DFT results

- C15 CaAl2 [Fd-3m], at 1 GPa: PET-MAD-S 1.6 (machine-learned potential) volume per atom 21 A^3/atom; vs measured: CaAl2 (Fd-3m) at ambient pressure: volume 21.49 Å³/atom (diffraction)
- ordered In0.5Sc0.25Al0.25N [Cm]: GGA-PBE volume per atom 14 A^3/atom
- Cs3AuS [P63/mmc]: GGA-PBEsol volume per atom 49 A^3/atom
- HfGe5N8 [I-4]: GGA-PBEsol volume per atom 12 A^3/atom